Calculations on LiFeAsO4 in Pc with r²SCAN+U yield a bulk modulus of 52 GPa.
With DFT-r2SCAN, we obtain for Cr₂SiO₄ in Fddd a bulk modulus of 118 GPa. In experiments on Cr2SiO4 (Fddd), the bulk modulus is 95 GPa.
With r²SCAN+rVV10, we obtain for La2SnSb in Cmcm a bulk modulus of 58 GPa.
Calculations on chalcopyrite SnCdAs₂ in I4̄2d with r²SCAN+rVV10 yield a bulk modulus of 58 GPa.
Calculations on alpha-V₄As₃ with DFT-r2SCAN yield a bulk modulus of 100 GPa.
Calculations on Na₅PI₂ in R3̄m with DFT-r2SCAN yield a bulk modulus of 16 GPa.
With revTPSS, we obtain for TcW₄ in I4/m a bulk modulus of 329 GPa.
Calculations on PdCuRb₄S₄ in C2/m with r²SCAN+rVV10 yield a bulk modulus of 37 GPa.
With DFT-r2SCAN, we obtain for defect chalcopyrite Ga₂ZnSe₄ a bulk modulus of 44 GPa. Experimentally, Ga2ZnSe4 (defect stannite, I-42m) has a bulk modulus of 47 GPa (powder, 300 K, high-pressure X-ray diffraction).
With DFT-r2SCAN, we obtain for ordered CrSe₀.₅S₀.₅ in P6̄m2 a bulk modulus of 84 GPa.
Calculations on MnMgGeTe₃ in Pmn2₁ with r²SCAN+rVV10 yield a bulk modulus of 30 GPa.
With r²SCAN+rVV10, we obtain for chalcopyrite LiInSe2 in I-42d a bulk modulus of 36 GPa.
With r²SCAN+rVV10, we obtain for KBa3PbBi in Pmc21 a bulk modulus of 14 GPa.
With DFT-r2SCAN, we obtain for V3CrRu4 in Im-3m a bulk modulus of 249 GPa.
Calculations on ScNaTe₂ in R3̄m with DFT-r2SCAN yield a bulk modulus of 35 GPa.
Calculations on In4AsS3 in I4/mmm with DFT-r2SCAN yield a bulk modulus of 69 GPa.